When Ge1 Si11 (space group P3m1) is calculated with PBEsol, the transverse sound velocity vt of the polycrystalline aggregate is 4.829 km s⁻¹ and the Debye temperature derived from elastic moduli is 584.2 K.
We ran PBE on Al1 Nb1 O4 (space group Cmmm) (+2% biaxial strain in the (001) plane, other dimensions held) and found that its conduction-band effective mass is 0.83 m_0.
We ran MACE-MPA-0 (machine-learned potential) on hcp In and found that its V/N is 27.4 Å³ per atom. As measured, In (I4/mmm) has a volume of 25.49 Å³/atom (diffraction).
We ran LDA on VMnNiSi (space group F-43m) (at 16 GPa) and found that its net magnetization is 0.00 μ_B/atom.